TiBi$_4$ (No. 15) by HSE06 (remark: doubtful: it includes the strain energy of another functional's geometry) => formation energy -0.04 eV atom⁻¹
CsRbPdSe$_2$ (No. 44) by r2SCAN+SOC => theoretical band gap 1.10 eV
Pt$_7$Cu$_2$ (No. 162), Li substituting for Cu (LiCu), 1 in 6 by r2SCAN => unit-cell parameter a 4.732 angstrom, c-axis length 6.757 angstrom, avg. dopant–NN distance (12 neighbors) 2.708 angstrom, atomic volume change ΔΩ/Ω$_0$ -0.103 %
Cs$_2$LuAgBr$_6$ (No. 225), neutral O at an interstitial site (O$_{\mathrm{i}}$), 30-atom cell by DD-RSH-CAM => theoretical maximum bandgap in the neighbourhood of the Fermi energy 5.749 eV, theoretical gap between the highest occupied and lowest unoccupied levels 5.749 eV
Ti$_2$InN MAX phase, Nb substituting for In (NbIn), 1 in 8 by MS1 (remark: doubtful: it includes the strain energy of another functional's geometry) => substitution energy 0.67 eV
alpha-Ti(10-11) surface (No. 194), 6.6 Å film by HSE06 => theoretical band gap 0.00 eV [measured: bulk Ti (P63/mmc): band gap = 0 eV (a metal, no gap)]
TiMo(010) surface (No. 59), 8.9 Å film by PET-OMat-S (machine-learned potential) => surface energy per unit area 2.12 J m⁻²
Y$_2$Cr$_2$C$_3$(010) surface (No. 12), 8.4 Å film by HSE06 (remark: doubtful: it includes the strain energy of another functional's geometry) => surface energy per unit area 2.01 J m⁻²
Ag$_5$F$_4$Br(100) surface (No. 87), 11.7 Å film by r2SCAN => conduction band minimum below the vacuum level 5.03 eV
Ag$_5$In$_4$(010) surface (No. 2), 9.1 Å film by optPBE-vdW => theoretical band gap 0.00 eV
FeAuZn (No. 129), Al substituting for Fe (AlFe), 1 in 8 by r2SCAN => DOS within ~0.4 eV of E$_F$ 0.401 states/eV per atom, spin polarization ratio near the Fermi energy -29.61 %, total magnetization of the cell 18.12 μB, largest on-site spin moment 2.792 μB
WPd3Cu2 (P4/mmm), (110) surface, 3.9 Å film by r2SCAN+SOC => DOS within ~0.2 eV of E$_F$ 0.654 states/eV per atom